Computed values

Formula; Space group; Case; Method; Remark; Result; experiment
rutile-type VF₂; -; +1% (001) biaxial strain, out-of-plane dimension fixed; mBJ; -; net magnetization 1.0 Bohr magnetons per atom; -
ZrGeTe; P4/nmm, tetragonal; uniaxial strain ε = -1.2% along [001]; PET-OMat-S+D3(BJ) (machine-learned potential); -; "strain energy 1.418 meV atom⁻¹; uniaxial stress (+ tensile, − compressive) -1.808 GPa"; -
BaTiO3; Amm2; +2.4% biaxial strain in the (001) plane; DFT (PBEsol); -; volume 13 Å³ per atom; unstrained BaTiO3 (Amm2): volume 12.87 Å³/atom (diffraction)
LiCuO; Cmme, orthorhombic; -; MACE-MPA-0 (machine-learned potential); -; formation enthalpy -1.1 eV per atom; LiCuO (I4/mmm): formation enthalpy -1.351 eV/atom (powder, 298 K, HCl solution calorimetry at room temperature)
Pt3PdGe2Si2; Pm; -1.6% uniaxial strain along [100]; PET-OMAD-S (machine-learned potential); -; volume 15 Å³ per atom; -
ordered Mg₀.₅Zn₀.₅O; P3m1, trigonal; -; DFT (PBEsol); -; minimum optical phonon frequency ω_min at the Γ point (imaginary modes negative) 128.5 cm⁻¹; -
Ni3Sn4; C2/m; -; DFT (PBEsol); -; "cell length a 12.12 Å; unit-cell edge length b 4.034 Å; unit-cell parameter c 5.187 Å; density ρ 8.838 g/cm3; average nearest-neighbor distance 2.570 Å; β (conventional cell) 105.3 deg"; a = 12.214, b = 4.06, c = 5.219 Å (diffraction, on the paper's own axes), density 8.64 g/cm³
ordered Ba₀.₅Sr₀.₅Hf₀.₅Ti₀.₅O₃; Pmmm, orthorhombic; -; MACE-MPA-0+D3(BJ) (machine-learned potential); -; minimum optical phonon frequency ω_min at the Γ point (imaginary modes negative) -251.0 cm⁻¹; -
layered perovskite Rb₂MnF₄; -; -; DFT (PBEsol); -; effective mass of electrons 0.48 m_0; -
In₃Ge₂; R3̄m, rhombohedral; -; r2SCAN meta-GGA; doubtful: it includes the strain energy of another functional's geometry; formation enthalpy 0.3 eV per atom; -
SrZrN2; R-3m; -2.4% biaxial strain in the (0001) plane; PET-MAD-S 1.6 (machine-learned potential); -; volume 14 Å³ per atom; -
HfRuSi; F4̄3m, cubic; -; DFT (PBE); doubtful: it includes the strain energy of another functional's geometry; formation enthalpy -0.4 eV per atom; -
In6TeSe2S3; Cm; -3.6% uniaxial strain along [100]; PBE+D3(BJ); -; "cell length a 6.695 Å; unit-cell edge length b 12.17 Å; unit-cell parameter c 8.685 Å; density ρ 5.223 g/cm3; average nearest-neighbor distance 2.599 Å; minimum first-shell distance around S 2.541 Å"; -
rutile SnO₂; P4₂/mnm, tetragonal; starting from orthorhombic Pnnm; MACE-MPA-0 (machine-learned potential); -; formation enthalpy -1.8 eV per atom; formation enthalpy -138.8 kcal/mol (rutile)
rock-salt CsF; Fm-3m; +3% biaxial strain in the (001) plane; r2SCAN meta-GGA; -; volume 28 Å³ per atom; unstrained CsF (Fm-3m): volume 27.11 Å³/atom (diffraction)
ordered Bi₂S₁.₅Te₁.₅; R3m, rhombohedral; uniaxial strain ε = +2% along [11̄00]; PBE+D3(BJ); -; calculated energy band gap 0.3 eV; unstrained Bi2S1.5Te1.5 (alloy, R-3m): band gap 0.2 eV (ARPES at 10-80 K)
CoSi; Fm3̄m, cubic; -; DFT (PBEsol); -; formation enthalpy 0.0 eV per atom; CoSi (FeSi type, P213): formation enthalpy -24 kcal/mol
ordered In₀.₅Ga₀.₅P₀.₅As₀.₅; R3m, rhombohedral; +1% (0001) biaxial strain, out-of-plane dimension fixed; r²SCAN+D3(BJ); -; "strain energy 2.226 meV atom⁻¹; mean in-plane stress (negative in compression) 1.628 GPa"; -
GaAl₅N₆; P31m, trigonal; -; PBEsol+D3; -; harmonic average of the effective mass of holes over crystal directions 0.633 m_0; -
Sn₅C₃; P4̄3m, cubic; -; PET-MAD-S 1.6 (machine-learned potential); -; "theoretical Vickers hardness (Hv, empirical model) 6.138 GPa; longitudinal sound velocity vl (polycrystalline) 4.693 km/s; aggregate shear-wave velocity VS 2.506 km/s; Debye temperature from elastic constants 306.1 K"; -
Pt4Ni2Ge3; Amm2; -; PET-OMat-S (machine-learned potential); without LO-TO splitting; highest-frequency Γ mode without LO–TO splitting 270 cm⁻¹; -
layered Li₂MnO₃; -; uniaxial strain ε = +1.6% along [010]; CHGNet 0.3.0 (machine-learned potential); -; "strain energy 1.033 meV atom⁻¹; uniaxial stress (+ tensile, − compressive) 2.413 GPa"; -
CoF; Fm3̄m, cubic; at a pressure of 10 GPa; DFT-LDA; -; volume 10 Å³ per atom; -
Mg₁₀TlGa; C2, monoclinic; -; DFT (PBE); -; volume 22 Å³ per atom; -